{"compound": "strontium manganese nitride Sr3MnN3", "space_group": "P63/m, No. 176", "method": "r2SCAN", "magnetisation μ0M [T]": 0.18, "P(EF) [%]": 99}
{"compound": "vanadium chromium boride V9Cr3B8", "space_group": "P2/m, No. 10", "method": "r2SCAN", "magnetisation μ0M [T]": 0.022, "P(EF) [%]": 1}
{"compound": "Na3Cr2VTe6", "space_group": "C2/m", "method": "r²SCAN+rVV10", "magnetisation μ0M [T]": 0.30, "P(EF) [%]": 79}
{"compound": "rubidium manganese uranium selenide Rb2MnU2Se6", "space_group": "C2/m, No. 12", "method": "r²SCAN+rVV10", "magnetisation μ0M [T]": 0.30, "P(EF) [%]": 100}
{"compound": "Co3B (tricobalt boride)", "space_group": "I-4, No. 82", "measured": "Co3B (Fe3C type, Pnma): saturation moment per atom = 0.833 μB", "method": "r2SCAN", "magnetisation μ0M [T]": 1.43, "P(EF) [%]": -61}
{"compound": "Co2NiIr intermetallic", "space_group": "P2/m, No. 10", "method": "r2SCAN", "magnetisation μ0M [T]": 1.24, "P(EF) [%]": -51}
{"compound": "sodium mercury plutonium sulfide Na4HgPu3S8", "space_group": "R-3m, No. 166", "method": "r2SCAN", "magnetisation μ0M [T]": 0.44, "P(EF) [%]": 100}
{"compound": "barium iron scandium oxide Ba3Fe2ScO8", "space_group": "P2/c, No. 13", "method": "r²SCAN+U", "magnetisation μ0M [T]": 0.48, "P(EF) [%]": 100}
{"compound": "Ni7Ir", "space_group": "Fm-3m", "method": "r2SCAN", "magnetisation μ0M [T]": 0.79, "P(EF) [%]": -72}
{"compound": "cerium protactinium vanadium oxide CePaVO6", "space_group": "P-31c, No. 163", "method": "r2SCAN", "magnetisation μ0M [T]": 0.18, "P(EF) [%]": 100}
{"compound": "Ti2Pt2Ag intermetallic", "space_group": "P4/mbm, No. 127", "method": "r2SCAN", "magnetisation μ0M [T]": 0.057, "P(EF) [%]": 35}
{"compound": "Sc5GaSi2", "space_group": "I4/mcm", "method": "r2SCAN", "magnetisation μ0M [T]": 0.025, "P(EF) [%]": -19}
{"compound": "lithium manganese scandium selenide Li3Mn2ScSe6", "space_group": "C2/m, No. 12", "method": "r2SCAN", "magnetisation μ0M [T]": 0.40, "P(EF) [%]": 100}
{"compound": "Mn5SnCl12", "space_group": "C2/m", "method": "r²SCAN+U+rVV10", "magnetisation μ0M [T]": 0.14}
{"compound": "cesium cerium thorium telluride Cs4Ce3ThTe8", "space_group": "R-3m, No. 166", "method": "r²SCAN+rVV10", "magnetisation μ0M [T]": 0.022, "P(EF) [%]": 23}
{"compound": "C12H32O22Yb2", "space_group": "P-1, No. 2", "method": "r²SCAN+rVV10", "magnetisation μ0M [T]": 0.041}
{"compound": "CuRhTeO6", "space_group": "P-31c, No. 163", "method": "r2SCAN", "magnetisation μ0M [T]": 0.24, "P(EF) [%]": -100}
{"compound": "cesium rubidium neptunium chloride CsRbNpCl6", "space_group": "P-31c, No. 163", "method": "r²SCAN+rVV10", "magnetisation μ0M [T]": 0.11}
{"compound": "Zr2CoNi9 intermetallic", "space_group": "P4/mmm, No. 123", "method": "r2SCAN", "magnetisation μ0M [T]": 0.34, "P(EF) [%]": -82}
{"compound": "plutonium titanium fluoride PuTiF7", "space_group": "P21, No. 4", "method": "r2SCAN", "magnetisation μ0M [T]": 0.43}
{"compound": "barium cerium scandium oxide Ba2CeScO6", "space_group": "I4/m, No. 87", "method": "r2SCAN", "magnetisation μ0M [T]": 0.074, "P(EF) [%]": -99}
{"compound": "cerium palladium phosphide CePd2P2", "space_group": "I4/mmm, No. 139", "measured": "saturation moment per atom = 0.328 μB (ThCr2Si2-type tetragonal, single crystal, 2 K, SQUID magnetization)", "method": "r2SCAN", "magnetisation μ0M [T]": 0.12, "P(EF) [%]": 21}
{"compound": "Sr2CeI6", "space_group": "C2/m", "method": "r²SCAN+rVV10", "magnetisation μ0M [T]": 0.059, "P(EF) [%]": 100}
{"compound": "RbCeMgBr6", "space_group": "P-31c", "method": "r²SCAN+U", "magnetisation μ0M [T]": 0.034}